First-principles data

CuMgInTe₃ in I4̄2d, no. 122 was studied in r2SCAN meta-GGA, where its net magnetic moment equals 0.00 μB per atom.
Within r2SCAN meta-GGA, spinel ZnCr₂S₄ in Fd3̄m, no. 227 is found to have a net magnetic moment of 0.86 μB per atom. Measurements on it find a saturation moment per atom of 0.8571 μB (single crystal, in a saturating field, 1.5 K, pulsed-field magnetisation).
Zr₄SiC₂ in Cmcm, no. 63 was studied in r2SCAN+rVV10, where its net magnetic moment equals 0.00 μB per atom.
Si3Te2S in P-3m1 was studied in r2SCAN+rVV10, where its net magnetic moment equals 0.00 μB per atom.